First-principles data

According to DFT (LDA), Hg6 Se1 Te5 [P3m1] (strained +3.6% in shear between [1-100] and [0001]) has a strain energy Es of 1.638 meV/atom and a shear stress τ of 0.442 GPa.
At the HSE06@PBE level, Be1 Se1 Te1 Zn1 [P3m1] (+1.5% equibiaxial strain in (0001)) shows a computed min. direct gap of 2.107 eV.
According to PBE0@PBE, a sheet of HfZrS4 (+6% biaxial strain in its plane) has an ionization potential (IP) of 7.6 eV.
According to DFT-PBEsol, TaVCo6 [P-6m2] has a ΔEf of -0.2 eV per atom.
At the DFT (r2SCAN) level, C2 Ge1 Sn1 [Cm] (+1% equibiaxial strain in (001)) shows a longest Ge bond length in the first coordination shell of 2.027 Å and a perpendicular strain ε⊥ along the (001) normal of -0.268 %.
According to vdW-DF-cx, Mn1 Ni5 Pd6 [P4/mmm] has a net magnetization of 0.8 Bohr magnetons per atom.
At the DFT-PBE level, T′-La2CuO4 [I4/mmm] (remark: doubtful: it includes the strain energy of another functional's geometry) shows a ΔEf of -2.7 eV per atom.
According to DFT (LDA), Mg3SeTe2 [P3m1] has an average volume per atom of 31 Å3/atom.
At the PET-OMat-S (machine-learned potential) level, Ge5 Si4 Sn1 [I-4] (remark: without LO-TO splitting) shows a maximum zone-center phonon frequency (no LO-TO splitting) of 387 cm-1.
According to DFT-PBE, Co1 Cu1 [P-6m2] (uniaxial [11-20] strain of -0.8%) has a computed bandgap energy of 0.0 eV.
At the DFT-PBEsol level, Cd1 Mg2 O6 Zn3 [Pmmm] (+1.6% equibiaxial strain in (001)) shows an average volume per atom of 10 Å3/atom.
At the DFT-PBEsol level, Na4 O4 Sn1 [P-1] shows a lattice constant a of 5.874 Å, a lattice constant b of 5.887 Å, a unit-cell parameter c of 8.847 Å, a ρ of 3.386 g/cm3 and a mean nearest-neighbor separation of 2.129 Å.
At the r²SCAN+rVV10 level, Ge2 La1 Pd2 [I4/mmm] shows a density of electronic states g(E) within roughly 0.2 eV on either side of the Fermi level of 0.507 states/eV per atom.
At the PBE+D3(BJ) level, In1 Te1 [C2/m] (-4.5% equibiaxial strain in (001)) shows a longest Te bond length in the first coordination shell of 2.886 Å and a perpendicular strain ε⊥ along the (001) normal of 11.78 %.
According to revTPSS, Cr2 Hf1 W2 Zr1 [Imm2] has a density of electronic states g(E) within roughly 0.2 eV on either side of the Fermi level of 0.536 states/eV per atom.
At the DFT (r2SCAN) level, Si2 Ta1 V1 [R-3m] shows a ρ of 7.648 g/cm3, a mean nearest-neighbor separation of 2.472 Å, a lattice constant a of 3.556 Å, a unit-cell parameter c of 17.13 Å and an average nearest-neighbor distance at the 6-coordinate V site of 2.441 Å.
At the revTPSS level, As1 Ga6 N3 P2 [P3m1] (+1.2% equibiaxial strain in (0001)) shows a density of electronic states g(E) within roughly 0.4 eV on either side of the Fermi level of 0.068 states/eV per atom.
According to PET-OMAD-S+D3(BJ) (machine-learned potential), F2 Hf1 I2 [Cmmm] (under 1 GPa pressure) has a frequency of the lowest Γ-point optical mode (negative values denote imaginary frequencies) of 34.41 cm-1.
According to PET-OMat-S+D3(BJ) (machine-learned potential), γ-InSe [R3m] has an average volume per atom of 29 Å3/atom.
At the PET-OMat-S (machine-learned potential) level, CuSnZn2O4 [C2/m] shows an average volume per atom of 13 Å3/atom.
According to r²SCAN+rVV10, Pb2LaNbO6 [Pmm2] has a ρ of 7.235 g/cm3, a mean nearest-neighbor separation of 2.082 Å, a lattice constant a of 3.982 Å, a lattice constant b of 7.968 Å, a unit-cell parameter c of 5.369 Å and an average nearest-neighbor distance at the 5-coordinate La site of 2.318 Å.
At the PET-MAD-S 1.6 (machine-learned potential) level, Al1 N2 Sc1 [P3m1] (remark: without LO-TO splitting) shows a maximum zone-center phonon frequency (no LO-TO splitting) of 779 cm-1.
According to DFT-PBE, Mg2SnGeN4 [Pc] (-0.75% biaxial strain in the (100) plane) has a lattice constant a of 5.408 Å, a lattice constant b of 6.767 Å, a unit-cell parameter c of 5.700 Å, a ρ of 4.712 g/cm3, a mean nearest-neighbor separation of 1.978 Å and a distance from tin to the closest atom in its first coordination shell of 2.054 Å.
At the GLLB-SC level, O5 Ta2 [Cmmm] (-2% equibiaxial strain in (100)) shows a directionally averaged hole effective mass (harmonic mean) of 2.464 m0.
At the DFT-PBEsol level, wurtzite BP (under 5 GPa pressure) shows a frequency of the lowest Γ-point optical mode (negative values denote imaginary frequencies) of 207.4 cm-1 and a mean clamped-ion dielectric constant of 9.259. As measured, BP (zinc-blende, F-43m) at ambient pressure has an electronic permittivity of 8.2.
At the optB88-vdW level, Si1 Ta1 [Fm-3m] shows an incompressibility of 159 GPa.
According to DFT (r2SCAN), a sheet of LaI2 (+1.6% biaxial strain in its plane) has a density of electronic states g(E) within roughly 0.2 eV on either side of the Fermi level of 0.406 states/eV per atom, a strain energy Es of 5.795 meV/atom and a mean in-plane 2D stress (positive = tensile) of 1.022 N/m.
At the DFT-PBE level, In2CO [R3m] shows a ΔEf of -0.1 eV per atom.
According to DFT-PBE, Si2 W1 [Fm-3m] has an average volume per atom of 17 Å3/atom. Measurements on Si2 W1 (I4/mmm) find a volume of 13.48 Å³/atom (diffraction).
According to WC, O3 Se1 Sn2 [R-3m] has an elastic stiffness c13 of 45.95 GPa, an elastic stiffness c33 of 151.3 GPa, an elastic stiffness c44 of 42.94 GPa, an isotropic Poisson ratio (VRH) of 0.263, an isotropic aggregate VP of 4.735 km s⁻¹ and a polycrystalline transverse sound velocity of 2.685 km s⁻¹.
According to MACE-MPA-0 (machine-learned potential), C2 V1 [P6/mmm] (cell parameters taken from VB2) has a frequency of the lowest Γ-point optical mode (negative values denote imaginary frequencies) of -409.6 cm-1.
According to DFT (LDA), O9 Si3 Y2 [P6_3/mcm] has a ρ of 3.718 g/cm3, a mean nearest-neighbor separation of 1.716 Å, a lattice constant a of 6.419 Å, a unit-cell parameter c of 10.16 Å and an average nearest-neighbor distance at the 6-coordinate Y site of 2.278 Å.